Computed values

- YTiCo11 in Imm2: r2SCAN volume 12.4 Å³/atom
- Na2AmCl6 in P4_2/mnm: r2SCAN+rVV10 volume 27.3 Å³/atom
- BaSr2Zn4 in Immm: r2SCAN volume 30.1 Å³/atom
- platinum diselenide (PtSe2) in Pnma: r2SCAN volume 21.6 Å³/atom [measured: PtSe2 (P-3m1): volume 20.18 Å³/atom (diffraction)]
- BaFe4Sb2O12 in I4/m: r2SCAN+U volume 12.5 Å³/atom
- Sn4SI6 in C2/m: r2SCAN+rVV10 volume 35.8 Å³/atom [measured: volume 35.67 Å³/atom (diffraction)]
- La2NS in C2/m: r2SCAN volume 22.3 Å³/atom
- MgPd3B in Cc: r2SCAN volume 13.9 Å³/atom
- C11H12CoN2O4 in P-1: r2SCAN+rVV10 volume 8.9 Å³/atom
- Bi3CuO6 in P2_1: r2SCAN+U volume 15.2 Å³/atom
- Y3RhIr2InSn2 in Amm2: r2SCAN volume 21.0 Å³/atom
- NiCuZn4 in C2/m: r2SCAN volume 12.6 Å³/atom